When gamma-tellurium dioxide in P2_12_12_1, orthorhombic is calculated with HSE06, the calculated smallest direct band-gap energy Eg,dir is 4.47 eV. In the lab, TeO2 (alpha-TeO2 (paratellurite), P41212) shows a smallest direct gap of 3.79 eV (powder, diffuse reflectance spectroscopy). When Cu2MoO4 in Pn-3m is calculated with HSE06, the calculated smallest direct band-gap energy Eg,dir is 4.04 eV, the calculated band gap including spin-orbit coupling is 3.95 eV, the mass density is 1.73 g/cm³ and the formation energy with respect to competing phases is 37 meV atom⁻¹. We ran r2SCAN+U on triclinic Ni11Mn2O13 in P-1, triclinic and found that its calculated smallest direct band-gap energy Eg,dir is 2.74 eV. When Th2Pa2O9 in P-3m1 is calculated with HSE06, the calculated smallest direct band-gap energy Eg,dir is 4.73 eV. When tetragonal KNaZnSiSe4 in P4/nbm, tetragonal is calculated with HSE06, the calculated smallest direct band-gap energy Eg,dir is 3.20 eV. We ran HSE06 on orthorhombic Sr2PtO3 in Imm2, orthorhombic and found that its calculated smallest direct band-gap energy Eg,dir is 2.50 eV and its calculated band gap including spin-orbit coupling is 2.31 eV. We ran HSE06 on SnGe2Si7 in I-4m2 and found that its calculated smallest direct band-gap energy Eg,dir is 0.60 eV and its calculated band gap including spin-orbit coupling is 0.51 eV. We ran HSE06 on cubic Tb3SbSe3 in I4_132, cubic (remark: 4f levels left out) and found that its calculated smallest direct band-gap energy Eg,dir is 0.75 eV and its calculated band gap including spin-orbit coupling is 0.56 eV. We ran HSEsol on MgHgCd2S4 in I-42m and found that its calculated smallest direct band-gap energy Eg,dir is 2.12 eV, its calculated band gap including spin-orbit coupling is 2.11 eV, its mass density is 4.98 g/cm³ and its formation energy with respect to competing phases is 18 meV atom⁻¹. We ran HSE06 on PbNiO3 in R3c and found that its calculated smallest direct band-gap energy Eg,dir is 1.34 eV, its mass density is 8.89 g/cm³ and its formation energy with respect to competing phases is -4 meV atom⁻¹. We ran HSE06 on orthorhombic ZnMoO2F4 in Pmn2_1, orthorhombic and found that its calculated smallest direct band-gap energy Eg,dir is 1.56 eV and its calculated band gap including spin-orbit coupling is 1.37 eV. When monoclinic LaCeTiO5 in P2_1/m, monoclinic is calculated with HSE06, the calculated smallest direct band-gap energy Eg,dir is 2.28 eV.